Calculated properties

* SnCsH in Ama2, orthorhombic, sheared by +1.5% between the [010] and [100] axes: PBEsol (remark: without LO-TO splitting) ω_max(Γ) 1522 1/cm
* AlYScMg in F4̄3m, cubic: HSE06 formation enthalpy -0.3 eV/atom
* NbTi₃C in Pm3̄m, cubic: vdW-DF3-opt2 density of electronic states g(E) within roughly 0.4 eV on either side of the Fermi level 1.044 states/eV per atom
* titanite-type CaGe2O5 in C2/c: HSE06 calculated band gap E_g 4.6 eV
* ordered LiCl₀.₇₅Br₀.₂₅ in Pm3̄m, cubic, (001) biaxial strain, ε = -1.2%: DSH+SOC calculated band gap E_g 9.0 eV
* Au₂KSbSe₄ in I4̄2m, tetragonal: BEEF-vdW (remark: doubtful: it relaxed to a cell whose proportions differ from the given one's by over 8%) formation enthalpy -0.3 eV/atom
* BaCs₂Cl₄ in I4/mmm, tetragonal: PBE0 volume per atom 45 Å^3/atom
* Co₂LaB₂ in I4/mmm, tetragonal, (001) biaxial strain, ε = -2%: r²SCAN resistivity ρ at 300 K 21 uOhm cm [measured: unstrained Co2LaB2 (I4/mmm): resistivity = 70 μΩ cm (polycrystal, 300 K, DC four-probe)]
* Zn₃Se₂Te in Imm2, orthorhombic: PBEsol (remark: doubtful) static dielectric constant 11
* MgSrSi₄ in P6/mmm, hexagonal: r²SCAN density of electronic states g(E) within roughly 0.2 eV on either side of the Fermi level 0.444 states/eV per atom, Drude plasma energy ħω_p averaged over directions 6.524 eV, intraband plasma frequency ω_p (E ∥ ab) 7.395 eV, intraband plasma energy for polarisation parallel to the c axis 4.282 eV, product of resistivity and electron mean free path, averaged over directions 10.67 10⁻¹⁶ Ω m², product of resistivity and electron mean free path in the ab plane 8.533 10⁻¹⁶ Ω m²
* ordered PtSi₀.₂₅Ge₀.₇₅ in Cm, monoclinic: SCAN (remark: doubtful: it includes the strain energy of another functional's geometry) formation enthalpy -0.4 eV/atom
* BeMgSrN₂ in I4mm, tetragonal: PBEsol (remark: without LO-TO splitting) ω_max(Γ) 1235 1/cm
* ordered Sn₀.₂₅Si₀.₇₅ in P3̄m1, trigonal: GFN1-xTB (tight binding) min. optical phonon freq. at Γ (imag. as negative) 40.68 1/cm
* Au₅Mg in P6̄2m, hexagonal: PBEsol (remark: without LO-TO splitting) ω_max(Γ) 224 1/cm
* In3Ga3Sb4As2 in P3m1: r²SCAN calculated band gap E_g 0.0 eV
* HfLa₂MgO₆ in R3, rhombohedral: PBEsol hole effective mass (harmonic mean over directions) 1.101 m0, Voigt–Reuss–Hill shear modulus 58.21 GPa, Young's modulus (Voigt–Reuss–Hill average) 149.1 GPa, elastic stiffness constant C11 243.5 GPa, elastic stiffness constant C12 143.9 GPa